DFT results

Crystal, Space group, System, Theory, Remark, Theoretical smallest direct gap [eV], experiment
LiTaO₃ (lithium metatantalate), Pnma, -, HSE06@PBE, -, 4.479, LiTaO3 (R3c): smallest direct gap 4.9 eV (298 K)
ZrHfLaRbO₆, Cm, -, HSE06@PBE, -, 5.582, -
SnSe₂O₆, P2₁/c, -, r²SCAN, -, 3.869, -
AuIn₂Cl₃, P3̄m1, at p = 1.5 GPa, PBE, -, 1.245, -
2H-CuScO₂, P6₃/mmc, "(101̄0) biaxial strain, ε = +1.2%", B3LYP, -, 4.124, "unstrained CuScO2 (3-layer polytype, R-3m): optical gap 3.88 eV (powder, UV-vis absorption spectra)"
Cu₃ScSe₃, R3̄, -, PBE0, -, 2.508, -
HgCd₂Te₃, P3m1, -, PBEsol0, -, 1.244, -
In3GaAs4, R3m, +1.6% biaxial strain in the (0001) plane, LDA, doubtful: the gap is so narrow that the bands may be crossed or inverted, 0.069, "unstrained In3GaAs4 (alloy, F-43m): band gap 0.57 eV (13 K, photoluminescence)"
beta-trigermanium tetranitride, -, "(0001) biaxial strain, ε = -1%", PBE0@PBE, -, 4.234, -
CuLaS₂, P2₁/c, -, rVV10, -, 1.258, -
SnO₂ (tin(IV) oxide), P6₂22, -, PBEsol, -, 1.994, "SnO2 (P42/mnm): band gap 3.6 eV (300 K, optical)"
AsI3, -, "sheet, +1% biaxial strain in its plane", HSE06@PBE, -, 2.968, -
BaTiO3, Pm-3m, on the lattice of PbTiO3, HSE06, -, 3.248, "unstrained BaTiO3 (Pm-3m): band gap 3.41 eV (thermal gap from high-temperature equilibrium conductivity (above 600 C), conductivity minimum vs PO2)"
ZnCdSSe, Pmm2, -, LDA, -, 0.882, "Cd0.5Zn0.5S0.5Se0.5 (wurtzite, P63mc): band gap 2.45 eV (film, 300 K, optical transmission)"
SnSi₄Ge₅, I4̄m2, "(001) biaxial strain, ε = -2.4%", HSE06, "doubtful: the step to a band edge, which was taken from another method's bands, may not hold here", 0.908, -
Ta₂YLaO₈, P2, -0.8% uniaxial strain parallel to [001], PBEsol, -, 4.109, -
TaBiBa₂O₆, Pmm2, -, LDA, -, 2.242, "TaBiBa2O6 (R-3): band gap 3.2 eV (film, 40 nm, optical absorption)"
Al₂PAs, P4̄m2, -, RPBE, -, 1.605, -
CaAl2ZrO6, R32, -, HSE06@PBE, -, 5.599, -
Zn₂SrSb₂, P3̄m1, at p = 2 GPa, r²SCAN, doubtful: the gap is so narrow that the bands may be crossed or inverted, 0.063, "Zn2SrSb2 (P-3m1) at ambient pressure: band gap 0.27 eV (polycrystal, thermal gap from the Seebeck maximum)"
Sn₃Ge₂SiN₈, Pm, "(001) biaxial strain, ε = -1%", r²SCAN, -, 1.502, -
ZrHfCd₂O₆, I4/m, -, PBE, -, 1.194, -
Ge₂As₂STe₄, R3m, "(0001) biaxial strain, ε = -1%", HSE06, -, 0.656, -
Au₂S₃ (digold trisulfide), Fdd2, -, mBJ, -, 0.722, -